Simulation summary

Task: estimate the PBEsol result for Sc2BN3 in P-3m1.
Answer: ρ_calc 4.281 g/cc, mean nearest-neighbour distance 2.068 angstrom, a-axis lattice constant 2.995 angstrom, lattice parameter c 7.125 angstrom and ⟨d⟩ from the B site to its 6 NNs 1.967 angstrom

Task: estimate the PBE result for Zn2SSe in R-3m, rhombohedral.
Answer: ρ_calc 5.607 g/cc, mean nearest-neighbour distance 2.595 angstrom, a-axis lattice constant 3.690 angstrom, lattice parameter c 18.22 angstrom and ⟨d⟩ from the Zn site to its 6 NNs 2.617 angstrom

Q: What does r²SCAN give for Ca2TiSnO6 in P4/mmm?
A: The ρ_calc is 4.635 g/cc, the mean nearest-neighbour distance is 2.101 angstrom, the a-axis lattice constant is 3.950 angstrom, the lattice parameter c is 7.869 angstrom and the ⟨d⟩ from the Ca site to its 12 NNs is 2.790 angstrom.

As measured, NiSe (R3m) has a density of 7.23 g/cm³ (mäkinenite) and a = 10.01, c = 3.28 Å (X-ray diffraction).
Q: What does rev-vdW-DF2 give for rhombohedral NiSe?
A: The ρ_calc is 7.202 g/cc, the mean nearest-neighbour distance is 2.372 angstrom, the a-axis lattice constant is 9.954 angstrom, the lattice parameter c is 3.329 angstrom and the shortest distance between nickel and a neighbouring atom is 2.372 angstrom.

Q: What does PBE+D3(BJ) give for AuAsPF in P3m1?
A: The ρ_calc is 6.464 g/cc, the mean nearest-neighbour distance is 2.312 angstrom, the a-axis lattice constant is 4.055 angstrom, the lattice parameter c is 5.805 angstrom and the ⟨d⟩ from the As site to its 4 NNs is 2.343 angstrom.

Task: estimate the r²SCAN result for SrSe2 in I4/mmm, tetragonal.
Answer: ρ_calc 4.401 g/cc, mean nearest-neighbour distance 2.685 angstrom, a-axis lattice constant 4.190 angstrom, lattice parameter c 10.56 angstrom and mean distance between the Se site and its first-shell neighbors 2.427 angstrom

Experimentally, SiO2 (amorphous, fused quartz fiber) at ambient pressure has a density of 2.2 g/cm³.
Q: What does PBEsol give for SiO2 in Ima2, orthorhombic (16 GPa)?
A: The ρ_calc is 3.058 g/cc, the mean nearest-neighbour distance is 1.610 angstrom, the min. O–1NN distance is 1.605 angstrom, the distance from oxygen to the furthest atom in its first coordination sphere is 1.617 angstrom and the volume strain εV is -40.27 %.

Q: What does PBEsol give for Ni5CuSn6 in P-3m1?
A: The ρ_calc is 8.710 g/cc, the mean nearest-neighbour distance is 2.545 angstrom, the a-axis lattice constant is 3.959 angstrom, the lattice parameter c is 15.02 angstrom and the ⟨d⟩ from the Ni site to its 8 NNs is 2.573 angstrom.

Task: estimate the PBEsol result for MgZnO2 in P3m1 (P3m1 order with 12% unlike pairs).
Answer: ρ_calc 4.258 g/cc, mean nearest-neighbour distance 1.973 angstrom, a-axis lattice constant 3.263 angstrom and lattice parameter c 20.59 angstrom

Q: What does PBEsol give for LiSc in Pm-3m, cubic?
A: The ρ_calc is 2.098 g/cc, the mean nearest-neighbour distance is 2.988 angstrom, the a-axis lattice constant is 3.450 angstrom and the ⟨d⟩ from the Sc site to its 8 NNs is 2.988 angstrom.

Task: estimate the PBE result for Mg3HgO4 in P2/m, monoclinic.
Answer: ρ_calc 6.281 g/cc, mean nearest-neighbour distance 2.179 angstrom, a-axis lattice constant 5.467 angstrom, lattice parameter b 3.135 angstrom, lattice parameter c 10.57 angstrom and conventional unit-cell parameter β 99.94 degrees

Q: What does PBE give for Al3BSb4 in P-43m, cubic (ε_[001] = -3%, uniaxial)?
A: The ρ_calc is 4.505 g/cc, the mean nearest-neighbour distance is 2.481 angstrom, the min. Sb–1NN distance is 2.368 angstrom, the distance from antimony to the furthest atom in its first coordination sphere is 2.678 angstrom and the mean strain normal to the load axis is 1.004 %.